Simulation summary

NiWSi (space group Amm2), pressure: 12 GPa
functional: PET-OMAD-S (machine-learned potential)
volume: 11.7 Å³ per atom

CaTi2O5 (space group Pmmn), at 5 GPa
functional: GFN1-xTB (tight binding)
remark: doubtful: it relaxed to a cell whose proportions differ from the given one's by over 8%
volume: 8.4 Å³ per atom

Al2GaLuO6 (space group R3)
functional: DFT-PBE
volume: 10.2 Å³ per atom

CaCoSi2O6 (space group C2/c), +2% uniaxial strain along [010]
functional: rigid-ion Morse (force field)
volume: 11.4 Å³ per atom
observed: unstrained CaCoSi2O6 (C2/c): volume = 11.09 Å³/atom (diffraction)

Si3TiO8 (space group Cmmm)
functional: SevenNet-0 (machine-learned potential)
volume: 10.1 Å³ per atom

Co8Ta3Ti (space group P-4m2)
functional: EAM (force field)
volume: 13.0 Å³ per atom

In3PAsSb (space group Imm2)
functional: DFT (LDA)
volume: 28.3 Å³ per atom

ordered Mg0.6Zn0.4O (space group C2/m)
functional: MACE-MPA-0 (machine-learned potential)
volume: 9.9 Å³ per atom

rock-salt lanthanum monosulfide
functional: DFT-PBEsol
volume: 24.5 Å³ per atom
observed: volume = 25.08 Å³/atom (diffraction)

ordered Sn0.5Si0.5O2 (space group Pmmm), pressure: 20 GPa
functional: DFT-PBEsol
volume: 9.4 Å³ per atom

NbZrN2 (space group P3m1)
functional: PET-MAD-S 1.6 (machine-learned potential)
volume: 11.5 Å³ per atom

Na10EuCd12 (space group I-43m)
functional: PBE+U
volume: 31.2 Å³ per atom

ordered Ta0.5Nb0.5 (space group Cmmm)
functional: DFT-PBE
volume: 18.2 Å³ per atom

Zr3Mo3GaSn (space group R3), +2.25% uniaxial strain along [1-100]
functional: DFT-PBEsol
volume: 18.1 Å³ per atom

TaPb2ScO6 (space group Amm2)
functional: DFT-PBEsol
volume: 13.6 Å³ per atom

SnReS2Se2 (space group P3m1), -1% uniaxial strain along [11-20]
functional: PBE+D3(BJ)
volume: 20.9 Å³ per atom

InGaPSb (space group Pmm2), -1% biaxial strain in the (001) plane
functional: DFT-PBEsol
volume: 26.6 Å³ per atom

yttrium orthoaluminate (YAlO3) (space group R-3), pressure: 8 GPa
functional: AM05
volume: 10.8 Å³ per atom
observed: YAlO3 (P63/mmc) at ambient pressure: volume = 12.34 Å³/atom (diffraction)

CuPtV2Sc2 (space group P4/mmm), pressure: 8 GPa
functional: PET-OMAD-S (machine-learned potential)
volume: 14.9 Å³ per atom

Mn2FePtPd4 (space group Pmm2)
functional: MACE-MPA-0 (machine-learned potential)
remark: not the ground state
volume: 14.9 Å³ per atom

AlB3N4 (space group Imm2), at 3 GPa
functional: rVV10
volume: 9.6 Å³ per atom

TaTiN2 (space group P-6)
functional: PW91
volume: 11.1 Å³ per atom

FeCo2Pd (space group P4/mmm)
functional: DFT-PBEsol
volume: 11.8 Å³ per atom

zinc oxide (ZnO) (space group P42/mnm), pressure: 4.5 GPa
functional: DFT-PBEsol
volume: 12.0 Å³ per atom
observed: ZnO (P63mc) at ambient pressure: volume = 11.90 Å³/atom (298 K, diffraction)

ordered SnS1.25Se0.75 (space group Pm), ordered, space group Pm, 46% unlike pairs
functional: MACE-MPA-0+D3(BJ) (machine-learned potential)
volume: 23.4 Å³ per atom

GaCaN (space group P4/nmm)
functional: DFT (LDA)
volume: 15.1 Å³ per atom
observed: volume = 16.05 Å³/atom (diffraction)

TaSiC2 (space group P3m1)
functional: PET-OMAD-S (machine-learned potential)
volume: 12.2 Å³ per atom

TiMoCoAl5 (space group P4/mmm), +1.5% uniaxial strain along [100]
functional: SevenNet-l3i5 (machine-learned potential)
volume: 14.8 Å³ per atom

Pt2CoNi (space group Cmmm), +2% (010) biaxial strain
functional: DFT-PBEsol
volume: 13.1 Å³ per atom

CuAu3 (space group Pm-3m), uniaxial strain ∥ [001]: +1%
functional: DFT (LDA)
volume: 15.6 Å³ per atom
observed: unstrained CuAu3 (Pm-3m): volume = 15.76 Å³/atom (diffraction)

alpha-germanium telluride (space group R3m), +1.6% (0001) biaxial strain
functional: DFT-PBE
volume: 28.4 Å³ per atom
observed: unstrained GeTe (Fm-3m): volume = 27.16 Å³/atom (diffraction)

PbMo6S8 Chevrel phase, -1.5% (0001) biaxial strain
functional: GFN1-xTB (tight binding)
volume: 19.4 Å³ per atom
observed: unstrained PbMo6S8 (R-3): volume = 18.63 Å³/atom (diffraction)